First-principles data

Formula  Space group  System  Method  Remark  Result  measured
MgHg2ZnSe4  P-42m  -  EV93  -  hole conductivity effective mass (directional harmonic mean) 0.237 mₑ  -
Sr3Sc2O6  I4/mmm  -1.2% biaxial strain in the (001) plane  SevenNet-l3i5 (machine-learned potential)  -  elastic strain energy 2.858 meV atom⁻¹; average in-plane stress (σ_xx + σ_yy)/2 (tensile > 0) -2.497 GPa  -
CdSc3C  Pm-3m  -  DFT (PBEsol)  -  E_f -0.50 eV per atom  -
Y2O2Se  P-3m1  -1% uniaxial strain along [11-20]  r2SCAN meta-GGA  -  length of lattice vector a 3.832 Å; c lattice constant 6.822 Å; mass per unit volume 5.564 g/cm3; average nearest-neighbor distance 2.412 Å; smallest first-neighbour distance of yttrium 2.274 Å; maximum distance from Y to its first-shell neighbors 2.285 Å  -
Ti2TaMo2  R-3m  -  DFT (PBEsol)  without LO-TO splitting  top zone-centre optical mode 255 cm⁻¹  -
MgAg2SnSSe3  Cm  -  PET-OMat-S (machine-learned potential)  -  E_f -0.51 eV per atom  -
Ba3GeS4O  R3m  -  MACE-MPA-0 (machine-learned potential)  -  polycrystalline shear wave velocity 2.011 km s⁻¹; Debye temperature from elastic constants 217.7 K  -
Cd2Sn2AsSb3  C2  -  SevenNet-l3i5 (machine-learned potential)  -  E_f -0.08 eV per atom  -
Mo2N  R-3m  -  HSE06 hybrid DFT  -  average volume per atom 11.7 Å^3/atom  Mo2N (I41/amd): volume = 11.76 Å³/atom (diffraction)
NbIrSn  F-43m  -  DFT (PBEsol)  -  m_e* 0.22 mₑ  -
YScAs  P4/nmm  -  DFT (PBEsol)  -  elastic stiffness c33 185.3 GPa; elastic stiffness c44 55.64 GPa; Drude ħω_p (rms average over x, y and z) 2.974 eV; intraband plasma frequency ω_p (E ∥ ab) 3.533 eV; ħω_p,c 1.252 eV; orientation-averaged ρλ product 17.79 10⁻¹⁶ Ω m²  -
Rb3AuCl2  I4/mmm  -  AM05  -  average volume per atom 39.0 Å^3/atom  -
Zr8Co2NiPd  P422  -  HSE06 hybrid DFT  -  near-Fermi-level density of states (DOS, window half-width ≈ 0.4 eV) 0.853 states/eV per atom  -
TaTiVSi6  Fmm2  -  DFT (PBEsol)  -  average volume per atom 13.7 Å^3/atom  -
CaMgRh2N2  Fmmm  -  HISS  -  near-Fermi-level density of states (DOS, window half-width ≈ 0.4 eV) 0.297 states/eV per atom; frequency of the highest optical mode at Γ in the computed cell 871.4 cm⁻¹; excess enthalpy over a mechanical mixture of P42/mmc CaRhN and P42/mmc MgRhN 31.01 meV atom⁻¹  -
LaPtP  P-6m2  -  r2SCAN meta-GGA  without LO-TO splitting  top zone-centre optical mode 249 cm⁻¹  -
CsKLi2Se2  P4mm  -  DFT (PBEsol)  -  m_e* 0.27 mₑ  -
In5As4Sb  I-4  -  HSE06 hybrid DFT  -  E_f -0.33 eV per atom  -
TaVMoRu  P4mm  +1% biaxial strain in the (100) plane  HSE06 hybrid DFT  -  lowest q = 0 optical phonon frequency ν_opt (minus sign if imaginary) 130.5 cm⁻¹  -
YRu2GeAs  I4mm  -  HSE06 hybrid DFT  -  compression modulus 157 GPa  -
In5P4Sb  I-4m2  -1% biaxial strain in the (001) plane  HSE12  -  computed minimum vertical band gap 0.961 eV  -
Ba3Sr3As4P2  P-62m  -  DFT (PBEsol)  -  average volume per atom 31.6 Å^3/atom  -
2H-CuAlO2  P6_3/mmc  -  WC  -  E_f -2.10 eV per atom  -
palmierite-type Ba3Nb2O8  -  -  GW (G0W0 from HSE06)  -  computed minimum vertical band gap 6.614 eV  -